r²SCAN gives Cs<sub>2</sub>TlAlCl<sub>6</sub> in Fm-3m, no. 225 (-0.75% (111) biaxial strain) a mean atomic volume of 30.9 Å³/atom.
r2SCAN+D3(BJ) predicts that Y<sub>3</sub>Pd<sub>2</sub>In<sub>3</sub> in P-62m, no. 189 has a density of states within about 0.2 eV of the Fermi energy of 0.530 states/eV per atom.
EV93 gives Ti<sub>3</sub>Co<sub>2</sub>PtSi<sub>3</sub> in Cm, no. 8 (under uniaxial strain of +1% in the [001] direction) a density of states within about 0.2 eV of the Fermi energy of 0.700 states/eV per atom.
PET-MAD-S 1.6+D3(BJ) (machine-learned potential) gives Zr<sub>2</sub>PtS<sub>4</sub>Se<sub>2</sub> in Cm, no. 8 a heat of formation of -1.31 eV/atom.
r2SCAN+D3(BJ)-ATM predicts that C<sub>18</sub>H<sub>18</sub>Br<sub>2</sub>N<sub>2</sub>O<sub>2</sub> in P-1, no. 2 (under 2 GPa) (remark: doubtful) has an average electron effective mass of 2.92 m0.
Experimentally, Co0.25Ni0.75 (alloy, fcc, Fm-3m) has a saturation moment per atom of 0.876 μB (298 K). r²SCAN gives CoNi<sub>3</sub> in I4/mmm, no. 139 a total magnetic moment per atom of 1.01 Bohr magnetons per atom.
r²SCAN predicts that W<sub>4</sub>SiC in P4/mcc, no. 124 has a mass per unit volume of 16.26 g cm⁻³, a ⟨d<sub>NN</sub>⟩ of 2.347 Å, a unit-cell parameter a of 5.608 Å, a c-axis length of 5.036 Å and a mean Si-site bond distance (CN = 6) of 2.541 Å.
r²SCAN predicts that Sc<sub>4</sub>Pt<sub>2</sub>CoNi in R-3m, no. 166 (under 8 GPa) has a mean atomic volume of 15.8 Å³/atom.
MACE-MPA-0 (machine-learned potential) predicts that LaPd<sub>6</sub>As in P4/mmm, no. 123 has a frequency of the lowest Γ-point optical mode (negative values denote imaginary frequencies) of -78.57 cm-1.
Experimentally, unstrained Fe3Sn2 (R-3m) has a net moment of 1.18 μB/atom (roughly, at 5 K). PBEsol predicts that Fe3Sn2 in R-3m (+3% uniaxial strain along [0001], other dimensions held) has a total magnetic moment per atom of 1.21 Bohr magnetons per atom.
PBEsol predicts that InAl<sub>2</sub>As<sub>3</sub> in Imm2, no. 44 has a transverse wave speed c<sub>T</sub> in a polycrystalline solid of 2.798 km/s and a Debye temperature Θ<sub>D</sub> from the average sound velocity of 319.4 K.
PBEsol+DMFT gives IrAgPtNiAl4 in Pmmm a largest lasting magnetic moment of any d shell in the paramagnetic regime of 0.043 μB, a largest instantaneous d-shell moment m<sub>inst</sub> of 0.939 μB and a quasiparticle mass enhancement of 1.062.